DFT results

| Compound | Symmetry | System | experiment | Functional | Remark | Result |
|---|---|---|---|---|---|---|
| zincblende MgSe | - | - | - | PET-OMAD-S+D3(BJ) (machine-learned potential) | - | volume 25.3 Å³/atom |
| 24R-SiC | - | -0.5% biaxial strain in the (0001) plane | unstrained SiC (α, wurtzite, P63mc): electron mass 0.6 m_e | GFN1-xTB (tight binding) | - | mean electron mass 0.58 m_e |
| ZrTe2I2 | - | 2D sheet, on the lattice of ThTe2I2 | - | PET-OMat-S (machine-learned potential) | - | lowest optical phonon at the zone centre (negative if imaginary) 28.46 cm⁻¹ |
| ZnCd2Te3 | P3m1 | P3m1 order with 17% unlike pairs | - | DFT-PBE | - | energy of formation -0.44 eV/atom |
| Cu6PtPd | Fm-3m | - | - | vdW-DF-cx | - | volume 12.4 Å³/atom |
| CuBiO2 | P4mm | - | - | DFT-PBE | - | volume 14.6 Å³/atom |
| hexagonal CdS | - | - | shear modulus 15 GPa (hexagonal, polycrystal, 293 K), Young's modulus 42 GPa, C11 84.3 GPa (wurtzite), C12 54 GPa, C13 47.9 GPa, C33 91.83 GPa (wurtzite, single crystal, 300 K, adiabatic) | r²SCAN+D3(BJ) | - | shear modulus (Hill average) 16.34 GPa; Young's modulus (Hill average) 45.15 GPa; elastic constant C11 86.49 GPa; elastic constant C12 55.38 GPa; elastic constant C13 47.89 GPa; elastic constant C33 95.51 GPa |
| rhombohedral Sb | R-3m | +2% uniaxial strain along [11-20] | - | DFT-PBEsol | doubtful: the average over energy may be far from the value at the Fermi level itself, and can even change the other way | density of states within about 0.2 eV of the Fermi level 0.078 states/eV per atom |
| TaOS | Pmn2_1 | - | - | DFT-PBE | - | calculated band gap 0.00 eV |
| layered LiMoO2 | R-3m | - | - | WC | - | density of states within about 0.2 eV of the Fermi level 0.248 states/eV per atom; mean Fermi velocity 6.746 10⁵ m/s |
| MoNbTiN3 | P3m1 | - | - | SevenNet-0 (machine-learned potential) | - | volume 10.3 Å³/atom |
| Sn8Cu3Au5 | C2/m | - | - | DFT-r2SCAN | - | volume 21.3 Å³/atom |
| In2GaSb2As | Imm2 | - | - | DFT-PBEsol | - | energy of formation -0.11 eV/atom |
| TiPbCl6 | R3 | - | - | PET-OMat-S+D3(BJ) (machine-learned potential) | - | volume 27.6 Å³/atom |
| MgAl2O4 | Imma | +2.4% biaxial strain in the (010) plane | unstrained MgAl2O4 (cubic spinel, Fd-3m): highest zone-centre phonon 768 cm⁻¹ (single crystal, confocal Raman) | DFT-PBE | without LO-TO splitting | top optical phonon 711 cm-1 |
| Ir3Pd | Pm-3m | on the lattice of Ni3Pd | - | DFT-r2SCAN | doubtful | mean Fermi velocity 4.927 10⁵ m/s |
| MoWS4 | P-6m2 | +2% uniaxial strain along [1-100], other dimensions held | - | PBE+D3(BJ) | - | static permittivity 12.3 |
| PbCd2SSe2 | I-4m2 | - | - | DFT-r2SCAN | without LO-TO splitting | top optical phonon 245 cm-1 |
| Mo2WZrN4 | P-3m1 | +2.4% biaxial strain in the (0001) plane | - | optB86b-vdW | - | density of states within about 0.2 eV of the Fermi level 0.423 states/eV per atom |
| FeHgGe2O6 | C222 | - | - | PBE+U | - | energy of formation -1.61 eV/atom |
| CdCoSeTe | Cm | on the lattice of CdMnSeTe | - | DFT-PBEsol | - | net moment 0.00 μB/atom |
| Al2MnCa3Si3 | P6_3/mmc | - | - | DFT-PBE | - | largest spin moment on one atom 3.250 μB |
| GaCu2ScO4 | P-3m1 | - | - | DFT-PBE | - | elastic constant C33 397.7 GPa; elastic constant C44 25.34 GPa; Poisson's ratio (Hill average) 0.341; longitudinal speed of sound in a polycrystal 6.300 km/s; transverse speed of sound in a polycrystal 3.098 km/s; elastic Debye temperature 449.6 K |
| HfGeO4 | I41/a | - | - | optB88-vdW | - | calculated smallest direct gap 4.546 eV |